Simulation summary

DFT-PBEsol predicts that La2CoPtGa4Al8 (I4/mmm) (remark: without LO-TO splitting) has a highest zone-center phonon of 366 cm-1. DFT (r2SCAN) gives zirconium titanate (Pmmm) (uniaxial [010] strain of +2.4%) a longest distance from O to its first shell of neighbours of 2.163 Å and a mean transverse strain of -0.288 %. rev-vdW-DF2 gives VPt4S3Se7 (P3m1) a formation energy of -0.4 eV/atom. vdW-DF2 predicts that Sr₂Au₂Bi (P4/mbm) (remark: doubtful: it includes the strain energy of another functional's geometry) has a formation energy of -0.8 eV/atom. PET-OMat-S (machine-learned potential) predicts that CoCu₂Sn₄ (C2/m) has a formation energy of 0.0 eV/atom. SevenNet-0 (machine-learned potential) predicts that Fe₄PtNi₅ (C2/m) has a bulk modulus of 152 GPa. hybrid DFT (HSE06) gives Co₂Pt₇ (P-31m) (using the Rh₂Pt₇ cell parameters) a density of states within about 0.2 eV of the Fermi level of 0.459 states/eV per atom, a spin polarisation near the Fermi level of -24.18 % and a largest spin moment on one atom of 2.476 μB. DFT (LDA) predicts that C16H28N2O2Hg (C2) has a calculated band gap of 2.6 eV. PBEsol+DMFT predicts that SrMnIrAs₂ (F222) has a largest lasting moment of a d shell in the paramagnet of 2.443 μB and a largest instantaneous moment of a d shell of 2.915 μB. HSEsol predicts that Ba4IrO6 (R-3c) has a largest spin moment on one atom of 0.683 μB. DFT-PBEsol predicts that Cs2MnF4 (I4/mmm) (remark: not the ground state; doubtful) has an electron effective mass of 2.67 m_e. DFT-PBEsol predicts that TiNb2MoO6 (R3) (on the lattice of TiV2MoO6) has a density of states within about 0.2 eV of the Fermi level of 0.493 states/eV per atom, a spin polarisation near the Fermi level of 7.16 % and a largest spin moment on one atom of 0.612 μB. r²SCAN+D3(BJ) gives TiW2S8 (P-3m1) a density of 4.233 g/cm³, a mean distance to the nearest neighbour of 2.194 Å, a lattice constant a of 7.062 Å, a lattice constant c of 6.104 Å and a mean distance from the Ti site to its 6 nearest neighbours of 2.403 Å. r²SCAN+rVV10 gives Pd₂NiIn (P4/mmm) a volume of 15 Å³/atom. DFT (r2SCAN) gives Al₃GaBP₅ (Cm) (uniaxial [001] strain of +1%) an electron effective mass of 0.34 m_e. PET-OMat-S (machine-learned potential) gives Ti₆W₅Al (Immm) (uniaxial [100] strain of -3%) a volume of 16 Å³/atom. HSE06+D3(BJ) predicts that C₁₈H₁₂N₄ (P-1) (at 0.5 gigapascals) has an electron effective mass of 1.19 m_e. SevenNet-0 (machine-learned potential) gives Y₃Ni₂CuAl₃ (P-62m) a volume of 18 Å³/atom. DD-RSH-CAM gives RbBiS₂ (R3m) a calculated band gap of 2.2 eV. As measured, RbBiS2 (R-3m) has a band gap of 1.36 eV (300 K, thermal gap). DFT-PBEsol gives lanthanum copper oxide (Cmce) a volume of 13 Å³/atom. In experiments on La2CuO4 (Cmce), the volume is 13.58 Å³/atom (diffraction). DFT (LDA) predicts that Ni₂AgIn₂ (P3m1) (remark: doubtful: it includes the strain energy of another functional's geometry) has a formation energy of -0.1 eV/atom. DFT (r2SCAN) predicts that Cu₆NbVTe₈ (P-4m2) has a density of 6.137 g/cm³, a mean distance to the nearest neighbour of 2.579 Å, a lattice constant a of 8.394 Å, a lattice constant c of 5.936 Å and a mean distance from the Nb site to its 10 nearest neighbours of 2.842 Å. PBE0 gives Al2Te3 (Imm2) a calculated smallest direct gap of 2.470 eV. Measurements on Al2Te3 (hexagonal, P63mc) find a band gap of 2.2 eV. r²SCAN+D3(BJ) predicts that xenon (P6₃/mmc) (at 2 gigapascals) has a hole mass (harmonic mean over directions) of 1.077 m_e. hybrid DFT (HSE06) gives In₅P₂As₃ (I-4m2) (under biaxial strain of -0.8% in the (110) plane) a volume of 27 Å³/atom. HISS+SOC predicts that Zr₄TiC₄ (I4/m) has a calculated band gap of 0.0 eV. hybrid DFT (HSE06) predicts that Ta4Co5P5 (I-4) (at 4 GPa) (remark: doubtful) has an electron effective mass of 2.13 m_e. SG4 predicts that LaSc2Si4 (Immm) has a density of states within about 0.2 eV of the Fermi level of 0.428 states/eV per atom. DFT-PBEsol predicts that Be2Mg3Se2Te3 (R3m) has a hole mass (harmonic mean over directions) of 0.441 m_e. r²SCAN+rVV10 gives MgSnSeTe (P6₃mc) a formation energy of -0.7 eV/atom. MACE-MPA-0 (machine-learned potential) gives Ti4CN (I-4m2) a formation energy of -1.0 eV/atom. WC predicts that La₃Cu₄Ga₄ (I-43m) (remark: doubtful: it includes the strain energy of another functional's geometry) has a formation energy of -0.4 eV/atom.